Calculated properties

bismuth dioxide [No. 2], bismuth-site ruthenium (6-fold site), 1 in 12 by hybrid DFT (HSE06) => theoretical largest energy gap near the Fermi level 1.794 eV, theoretical occupied-unoccupied gap 1.794 eV, M_tot per cell 3 μ_B, max. atomic spin moment ms 1.806 μ_B [measured: undoped BiO2 (C2/c): optical gap 2.0 eV (at an unstated temperature)]
Ge3NbTa4 (100) surface [No. 140], 10.1 Å film by optB88-vdW => N(E) within ~0.2 eV of EF 0.796 states/eV per atom
Cu2In2Pd2TiZr [No. 115], zirconium-site hafnium, 1 in 4 by DFT (r2SCAN) => N(E) within ~0.4 eV of EF 0.438 states/eV per atom
Sn4Ge5Si7 [P3m1], neutral Ge vacancy (site 5 of 5), 48-atom cell by DFT (r2SCAN) (remark: doubtful: the moment doesn't fit the electron count, so bands are partly filled on this k-mesh) => M_tot per cell 0.887 μ_B, max. atomic spin moment ms 0.198 μ_B
Bi2Fe (101) surface [No. 140], 8.7 Å film by DFT (PBEsol) (remark: doubtful: the result may have an error that comes from the set-up or the analysis) => max. atomic spin moment ms 2.510 μ_B
Fe10Si, (100)-cut slab, about 10 Å thick, with Ni for the outermost Fe by DFT (r2SCAN) => N(E) within ~0.2 eV of EF 0.546 states/eV per atom, spin polarization P close to the Fermi level -41.81 %, max. atomic spin moment ms 3.011 μ_B
Hf3MgPd4 [No. 123], neutral hafnium on the palladium site, 32-atom cell by DFT (r2SCAN) => N(E) within ~0.4 eV of EF 0.774 states/eV per atom
CKNSe (010) surface [No. 14], 7.5 Å film by DFT (r2SCAN) => surface energy σ 0.13 J m⁻²
TeOSe [P21/m] by RS-DDH => theoretical largest energy gap near the Fermi level 1.796 eV, theoretical occupied-unoccupied gap 1.796 eV
Al6GaHf4Zn5 [No. 69], middle pair by DFT (PBEsol) (remark: doubtful) => pair interaction energy (negative = attractive) 0.003 eV
VRh2Pt [Ama2], neutral Rh-on-V antisite, 32-atom cell by vdW-DF3-opt2 => N(E) within ~0.4 eV of EF 0.994 states/eV per atom
half-Heusler MnNiSb (110) surface, 10.3 Å film by DFT (PBEsol) => N(E) within ~0.2 eV of EF 0.341 states/eV per atom, spin polarization P close to the Fermi level 69.29 %, max. atomic spin moment ms 3.764 μ_B